r2SCAN+rVV10 predicts that In5Bi3 in I4/mcm has a ΔH<sub>f</sub> of 0.02 eV per atom. Experimentally, GeAs (monoclinic layered, C2/m) has a band gap of 0.8 eV (single crystal, 77 K, scanning tunnelling spectroscopy). HSE06 gives GeAs in Pbam a calculated VBM–CBM gap of 1.65 eV. r2SCAN gives Al<sub>4</sub>Ga<sub>3</sub>Cu<sub>3</sub> in Im-3m a calculated VBM–CBM gap of 0.00 eV. In the lab, CsInTe2 (I4/mcm) shows a band gap of 2.16 eV. HSE06 gives CsInTe2 in I4/mcm a calculated smallest direct gap of 2.42 eV and a calculated E<sub>g</sub>^SOC of 1.62 eV. r2SCAN predicts that Al6As4O15 in P-1 (temperature: 300) has a lattice contribution to the c-axis thermal conductivity at 300 K from Boltzmann transport theory at the r2SCAN level of 6.26 W/(m K). AMSET (on r2SCAN's bands) predicts that Cd<sub>2</sub>TeO<sub>5</sub> in C2/c (wavelength: 355, thickness: 2000, diameter: 80, bias: 5, gap: HSE06, bands: semilocal) has a photodiode electron mobility μ<sub>n</sub> of 87.0 cm²/(V s) and a photodiode hole mobility μ<sub>h</sub> of 2.3 cm²/(V s). r2SCAN gives Y<sub>2</sub>Sr<sub>2</sub>NaAsS<sub>4</sub> in C2/m a mass density of 3.83 g/cm^3, an E<sub>compound</sub> − E<sub>competing</sub> phases of 70 meV per atom and an atomization energy per atom of 4.90 eV per atom. In the lab, Ta2SnO6 (Cc) shows a volume of 12.85 Å³/atom (diffraction). r2SCAN+rVV10 predicts that Ta<sub>2</sub>SnO<sub>6</sub> in P-31m has a mean atomic volume of 13.9 Å³ per atom.